Calculations on A15 Mo3Si (space group Pm-3n, no. 223) with DFT-PBEsol yield a mean atomic volume of 14.4 Å^3/atom. In experiments on Mo3Si (Pm-3n), the volume is 14.64 Å³/atom (diffraction).
With r²SCANh, we obtain for Cd substituting for Se in beta-InSe (space group P63/mmc) (1 in 16) (remark: doubtful) a calculated width of the largest electronic gap close to E_F of 0.545 eV. Experiment gives undoped InSe (P63/mmc) a band gap of 1.34 eV (12 K, photoluminescence).
Calculations on InGaB4As6 (space group Cm, no. 8) with DFT-PBEsol (remark: doubtful: it relaxed to a cell whose proportions differ from the given one's by over 8%) yield a bulk elastic modulus of 104 GPa.
Calculations on Ba substituting for Nb in Nb (space group Im-3m) (12.5% Ba) with DFT-r2SCAN yield a lattice parameter a of 3.373 Å, a mean distance between the dopant and its 8 nearest neighbours of 2.921 Å and a change in cell volume per atom of 6.560 %.
With DFT-PBEsol, we obtain for Na replacing Sr (12-fold site) in Ruddlesden–Popper Sr3Ti2O7 (space group I4/mmm, no. 139) (1 in 6) an energy of substitution of 4.73 eV.
With DFT-r2SCAN, we obtain for chalcopyrite ZnSnAs2 (space group I-42d, no. 122) an elastic tensor component C44 of 47.61 GPa, a Voigt-Reuss-Hill Poisson ratio ν_VRH of 0.258, a longitudinal sound speed in the polycrystalline material of 4.496 km s⁻¹, a shear sound speed (polycrystalline) of 2.568 km s⁻¹ and a Θ_D (elastic) of 289.9 K. Experimentally, it has a transverse speed of sound of 2.49 km/s and a Debye temperature of 271 K (chalcopyrite, calorimetric, 0 K value, low-temperature specific heat).
With MACE-MPA-0 (machine-learned potential), we obtain for a neutral vacancy on the Sc sublattice (5-fold site) in Sc2S (space group P4/nmm, no. 129) (24-atom cell, S-rich) a formation enthalpy of -0.06 eV.
Calculations on Ga substituting for Al (next to 4 Pt) in Pt2CuAl3 (space group P-4m2) (1 in 12) with optPBE-vdW yield a density of states within about 0.4 eV of the Fermi energy of 0.384 states/eV per atom.
With DFT-PBEsol, we obtain for the (100) surface plane of TaSiP (space group P4/nmm, no. 129) (8.5 Å film) a density of states within about 0.2 eV of the Fermi energy of 0.442 states/eV per atom.
With rVV10, we obtain for the (100) surface plane of CaRh2GeP (space group I4mm, no. 107) (10.1 Å film) (remark: doubtful: it includes the strain energy of another functional's geometry) a surface energy σ of 1.37 J/m^2.
With HISS, we obtain for TaWN (space group P4/nmm, no. 129) a mean atomic volume of 12.2 Å^3/atom.
Calculations on BaRhPt2Ga4 (space group R-3m, no. 166) with DFT-r2SCAN yield a density of states within about 0.2 eV of the Fermi energy of 0.461 states/eV per atom.
Calculations on the (100) surface plane of GaAl4P2As3 (space group Imm2, no. 44) (5.9 Å film) with DFT-PBEsol yield an IP of 5.37 eV.
Calculations on CdSn2S3 (space group Imm2, no. 44) with DFT-r2SCAN yield a calculated width of the largest electronic gap close to E_F of 0.513 eV and a calculated electronic gap between occupied and empty levels of 0.513 eV.
With DFT-HSE06, we obtain for the (11-20) surface plane of PbS (space group P6_3/mmc, no. 194) (10.2 Å film) a calculated E_gap of 0.22 eV. As measured, bulk PbS (cubic, Fm-3m) has a band gap of 0.41 eV (298 K).
With MS0, we obtain for BaPtAuBiSb (space group P21/m) a mean atomic volume of 25.7 Å^3/atom.